Simulation summary

YNbSe<sub>4</sub> [P2/m], two-dimensional (2D) nanosheet, layer count 1; vdW-DF (remark: doubtful: it includes the strain energy of another functional's geometry); formation energy -1.11 eV per atom
CdH<sub>2</sub> [Fm-3m]; PET-OMat-S (machine-learned potential); formation energy 0.50 eV per atom
RbKNb<sub>2</sub>O<sub>6</sub> [Amm2]; DFT (PBE) (remark: doubtful: it includes the strain energy of another functional's geometry); formation energy -2.46 eV per atom
GeSb<sub>2</sub>Se<sub>4</sub> [R3m]; revTPSS (remark: doubtful: it includes the strain energy of another functional's geometry); formation energy -0.25 eV per atom
Mo2WO9 [P-3m1]; DFT (PBEsol); formation energy -1.99 eV per atom
In<sub>6</sub>Te<sub>3</sub>Se<sub>2</sub>S [Cm], two-dimensional (2D) nanosheet, layer count 1; PBE+D3(BJ); formation energy -0.31 eV per atom
FeNiB<sub>2</sub> [Amm2]; PET-OMat-S (machine-learned potential); formation energy -0.30 eV per atom
TiNiSi<sub>4</sub> [R-3m]; RPBE (remark: doubtful: it includes the strain energy of another functional's geometry); formation energy -0.28 eV per atom
Ta<sub>2</sub>AsP [P-6m2]; DFT (PBE) (remark: doubtful: it includes the strain energy of another functional's geometry); formation energy -0.73 eV per atom
Si<sub>2</sub>CGe [R3m]; DFT (r2SCAN) (remark: doubtful: it includes the strain energy of another functional's geometry); formation energy 0.35 eV per atom
β-GaS [P63/mmc]; PBE+D3(BJ); formation energy -0.72 eV per atom; vs expt.: formation enthalpy = -50 kcal/mol, or -1.08 eV/atom (298 K)
CsCd<sub>4</sub>P<sub>3</sub> [R-3m]; PBE+D3(BJ) (remark: doubtful: it includes the strain energy of another functional's geometry); formation energy -0.19 eV per atom
ZrS<sub>2</sub> [P2<sub>1</sub>/c]; PET-MAD-S 1.6+D3(BJ) (machine-learned potential); formation energy -1.85 eV per atom; vs expt.: ZrS2 (P-3m1): formation enthalpy = -138 kcal/mol (298 K)
Sn<sub>3</sub>Si<sub>5</sub> [I-42m]; rVV10 (remark: doubtful: it includes the strain energy of another functional's geometry); formation energy 0.47 eV per atom
NaLiSc<sub>2</sub>F<sub>8</sub> [P2/m]; DFT (PBEsol) (remark: doubtful: it includes the strain energy of another functional's geometry); formation energy -3.57 eV per atom
TaNbP<sub>2</sub> [Cm]; DFT-LDA; formation energy -1.09 eV per atom
PbSnI<sub>4</sub> [P2/m]; PET-OMat-S+D3(BJ) (machine-learned potential); formation energy -0.89 eV per atom
luzonite-type InGa<sub>3</sub>N<sub>4</sub>; PBE+D3; formation energy -0.50 eV per atom
Y3Sc3FeP2 [Amm2]; AM05 (remark: doubtful: it includes the strain energy of another functional's geometry); formation energy -0.72 eV per atom
In<sub>2</sub>GaSb<sub>3</sub> [I-4m2]; DFT (r2SCAN) (remark: doubtful: it includes the strain energy of another functional's geometry); formation energy -0.21 eV per atom
1T-PtSe<sub>2</sub>, two-dimensional (2D) nanosheet, layer count 1; MACE-MPA-0 (machine-learned potential) (remark: doubtful: it includes the strain energy of another functional's geometry); formation energy -0.36 eV per atom
CsGaS<sub>2</sub>-mC16 [C2/c]; DFT (r2SCAN); formation energy -1.26 eV per atom
SiSe<sub>2</sub> [Ibam]; PBE+D3(BJ); formation energy -0.39 eV per atom; vs expt.: formation enthalpy = -180 kJ/mol, or -0.61 eV/atom (298 K, thermochemical tables)
Ta<sub>2</sub>NbMoCo<sub>12</sub> [Imm2]; WC (remark: doubtful: it includes the strain energy of another functional's geometry); formation energy -0.22 eV per atom
In<sub>2</sub>SeS [Pmn2<sub>1</sub>]; DFT (PBEsol) (remark: doubtful: it includes the strain energy of another functional's geometry); formation energy -0.47 eV per atom
AlIn<sub>3</sub>N<sub>4</sub> [P6<sub>3</sub>mc]; RPBE (remark: doubtful: it includes the strain energy of another functional's geometry); formation energy -0.21 eV per atom
alpha-TiCl<sub>3</sub>; MACE-MPA-0 (machine-learned potential) (remark: doubtful: it includes the strain energy of another functional's geometry); formation energy -1.72 eV per atom; vs expt.: formation enthalpy = -691 kJ/mol (α, BiI3 type)
Ga8PAs7 [Cm]; MACE-MPA-0 (machine-learned potential); formation energy -0.36 eV per atom
BiSbTe<sub>3</sub> [R3m], two-dimensional (2D) nanosheet, layer count 1; DFT-LDA; formation energy -0.10 eV per atom
CaP<sub>3</sub> [C2/m]; DFT (r2SCAN); formation energy -0.75 eV per atom
InGaSe2 [R3m]; optB88-vdW (remark: doubtful: it includes the strain energy of another functional's geometry); formation energy -0.55 eV per atom
HfSnS<sub>4</sub> [C2/m], two-dimensional (2D) nanosheet, layer count 1; DFT-LDA (remark: doubtful: it includes the strain energy of another functional's geometry); formation energy -1.00 eV per atom